Calculations on a sheet of NbReS4 with DFT (LDA) yield a theoretical minimum direct band gap of 1.513 eV.
With SevenNet-l3i5 (machine-learned potential), we obtain for CuZnSSe [P3m1] ((10-10)-plane biaxial strain: -1%) a cell volume per atom of 20 Å³ per atom.
Experiment gives unstrained SrZrO3 (Pnma) a volume of 13.79 Å³/atom (diffraction). With BLYP, we obtain for tetragonal SrZrO3 (-0.8% strain applied along the [001] axis) a cell volume per atom of 15 Å³ per atom.
With RPBE, we obtain for CoTa2 [Fm-3m] a magnetic moment of 0.3 μB/atom.
Calculations on L12 Ni3Fe [Pm-3m] ((001)-plane biaxial strain: +1%) with DFT-PBEsol yield a mass per unit volume of 9.010 g/cm^3, a ⟨d_NN⟩ of 2.464 Å, a shortest center-to-vertex distance in the Ni coordination polyhedron of 2.464 Å, a longest Ni bond length in the first coordination shell of 2.490 Å and a strain along the (001) plane normal of -1.138 %.
Calculations on Cd4Te3Se [P-43m] (under biaxial strain of +3% in the (111) plane, other dimensions fixed) with PBE+D3(BJ) yield a theoretical minimum direct band gap of 0.368 eV.
With HSEsol, we obtain for cubic SnTiO3 [Pm-3m] a theoretical minimum direct band gap of 2.012 eV.
Measurements on unstrained Cs3Cu8Se6 (C2/m) find a volume of 22.98 Å³/atom (diffraction). Calculations on Cs3Cu8Se6 [C2/m] ((001)-plane biaxial strain: +0.5%) with DFT-PBEsol yield a cell volume per atom of 22 Å³ per atom.
Calculations on HfSi5Ge6 [P3m1] with DFT-PBE yield an E_f of 0.1 eV atom⁻¹.
With MACE-MPA-0 (machine-learned potential), we obtain for Fe2RhPtB4 [Pm] a Hill shear modulus of 65.03 GPa and a VRH Young's modulus of 178.1 GPa.
With DFT-PBEsol, we obtain for Ce2Zn17 [R-3m] (remark: doubtful) a DOS within ~0.4 eV of E_F of 0.834 states/eV per atom and a spin polarization near the Fermi level of 49.00 %.
With HSE06@PBE, we obtain for Sr2ZrSnO6 [P4/m] (under biaxial strain of +1% in the (110) plane, other dimensions fixed) a theoretical minimum direct band gap of 5.539 eV.
With PBE+D3(BJ), we obtain for low quartz (SiO2) (at a pressure of 5 GPa) (remark: doubtful) a direction-averaged hole mass m_h (harmonic mean) of 3.192 m_e.
Calculations on GeCSi6 [Pm] ((001)-plane biaxial strain: -4.5%) with DFT (r2SCAN) yield a theoretical electronic band gap of 0.0 eV.
Calculations on ZrTa2C3 [P-3m1] (+2.4% uniaxial strain along [0001], other dimensions held) with DFT-PBEsol (remark: without LO-TO splitting) yield a highest Γ-point phonon frequency of 640 1/cm.
With PET-MAD-S 1.6+D3(BJ) (machine-learned potential), we obtain for LuYAl2O6 [R32] ((0001)-plane biaxial strain: -2%) a cell volume per atom of 10 Å³ per atom.